{"compound": "monoclinic lanthanum ruthenium aluminum carbide La2Ru2Al2C", "space_group": "C2/m, #12", "method": "DFT (PBEsol)", "DOS within ~0.2 eV of EF [states/eV per atom]": 0.601}
{"compound": "tetragonal CrNi4 intermetallic", "space_group": "I4/m, #87", "method": "MACE-MPA-0 (machine-learned potential)", "remark": "without LO-TO splitting", "maximum zone-center phonon frequency (no LO-TO splitting) [cm^-1]": 247}
{"compound": "NiW8", "space_group": "I4/mmm", "method": "MACE-MPA-0 (machine-learned potential)", "elastic stiffness constant C44 [GPa]": 111.3, "Hill-averaged Poisson ratio": 0.360, "polycrystalline P-wave velocity [km s⁻¹]": 4.907, "aggregate shear-wave velocity VS [km s⁻¹]": 2.297, "ΘD (elastic) [K]": 308.3}
{"compound": "rhombohedral BaCa2Zn2CdSn", "space_group": "R3m, #160", "method": "PET-OMAD-S (machine-learned potential)", "remark": "without LO-TO splitting", "maximum zone-center phonon frequency (no LO-TO splitting) [cm^-1]": 202}
{"compound": "Mo6Co7 μ phase", "system": "at a pressure of 1.5 GPa", "method": "DFT (PBEsol)", "DOS within ~0.4 eV of EF [states/eV per atom]": 1.174, "spin polarisation of the electronic states near the Fermi level [%]": -5.06, "largest atomic spin magnetic moment [μ_B]": 0.961}
{"compound": "trigonal barium strontium chromium oxide BaSrCr4O8", "space_group": "P-31m, #162", "method": "rigid-ion Morse (force field)", "remark": "doubtful: it relaxed to a cell whose proportions differ from the given one's by over 8%", "elastic stiffness constant C44 [GPa]": 36.14, "Hill-averaged Poisson ratio": 0.370, "polycrystalline P-wave velocity [km s⁻¹]": 5.243, "aggregate shear-wave velocity VS [km s⁻¹]": 2.378, "ΘD (elastic) [K]": 325.2}
{"compound": "orthorhombic Rb2SnPo2", "space_group": "Ibam, #72", "method": "N12", "remark": "doubtful", "mh* (harmonic average over directions) [m_e]": 1.160}
{"compound": "orthorhombic Co3Pd5 intermetallic", "space_group": "Pmm2, #25", "method": "hybrid DFT (HSE06)", "remark": "doubtful: the cell isn't fully relaxed", "enthalpy of formation [eV/atom]": -0.2}
{"compound": "tetragonal indium(III) nitride", "space_group": "P4_2/mnm, #136", "system": "(001) biaxial strain, ε = -1.5%", "method": "PET-OMat-S (machine-learned potential)", "volume per atom [Å^3/atom]": 17, "experiment": "unstrained InN (P63mc): volume = 15.39 Å³/atom (diffraction)"}
{"compound": "monoclinic NiAgCu2 intermetallic", "space_group": "P2/m, #10", "system": "+2% (100) biaxial strain, out-of-plane dimension fixed", "method": "SevenNet-0 (machine-learned potential)", "strain energy per atom [meV atom⁻¹]": 9.233, "⟨σ∥⟩ (tension positive) [GPa]": 5.270}
{"compound": "cubic silver(I) molybdate", "space_group": "Fd-3m, #227", "method": "DFT (PBEsol)", "enthalpy of formation [eV/atom]": -1.1, "experiment": "formation enthalpy = -200.4 kcal/mol, or -1.241 eV/atom"}
{"compound": "monoclinic C4H8N2O4", "space_group": "C2/m, #12", "method": "PBEsol+D3", "remark": "doubtful: it includes the strain energy of another functional's geometry", "enthalpy of formation [eV/atom]": -0.6}
{"compound": "rhombohedral HgZnSSe", "space_group": "R3m, #160", "system": "(0001) biaxial strain, ε = +1.5%", "method": "DFT (LDA)", "lowest zone-center optical phonon frequency (negative if imaginary) [cm^-1]": 33.87}
{"compound": "CaH2", "space_group": "P42/mnm", "method": "MACE-MPA-0 (machine-learned potential)", "volume per atom [Å^3/atom]": 15, "experiment": "CaH2 (Pnma): volume = 12.23 Å³/atom (293 K, diffraction)"}
{"compound": "Mn3Ga4", "space_group": "Immm", "method": "DFT (r2SCAN)", "DOS within ~0.2 eV of EF [states/eV per atom]": 0.370, "spin polarisation of the electronic states near the Fermi level [%]": -14.51, "largest atomic spin magnetic moment [μ_B]": 3.564}
{"compound": "MgInBr3", "space_group": "Pnma", "method": "DFT (PBEsol)", "mh* (harmonic average over directions) [m_e]": 0.807}
{"compound": "TaTiCo6", "space_group": "Pmm2", "system": "-1% biaxial strain in the (001) plane", "method": "DFT (r2SCAN)", "remark": "doubtful", "calculated VBM–CBM gap [eV]": 0.0}
{"compound": "PbGe3Te4", "space_group": "Pm-3m", "method": "TM", "volume per atom [Å^3/atom]": 28}
{"compound": "Rn", "space_group": "Fm-3m", "method": "r2SCAN+D3(BJ)", "remark": "doubtful", "mh* (harmonic average over directions) [m_e]": 1.166}
{"compound": "Cd2CoC10N4O8H14Cl4", "space_group": "P-1", "method": "r2SCAN+rVV10", "volume per atom [Å^3/atom]": 12}
{"compound": "monoclinic NbWAl6 intermetallic", "space_group": "C2/m, #12", "method": "WC", "DOS within ~0.2 eV of EF [states/eV per atom]": 0.429}
{"compound": "Mo4Te7Se", "space_group": "Cm", "system": "-3.6% biaxial strain in the (100) plane", "method": "DFT (r2SCAN)", "remark": "doubtful", "effective mass of electrons [m_e]": 0.44}
{"compound": "C5H7Cl2N5", "space_group": "Pnma", "method": "DFT (LDA)", "remark": "doubtful: it includes the strain energy of another functional's geometry", "enthalpy of formation [eV/atom]": -0.4}
{"compound": "monoclinic CaPdAgSn2 intermetallic", "space_group": "C2, #5", "method": "MS-PBEl", "DOS within ~0.4 eV of EF [states/eV per atom]": 0.395}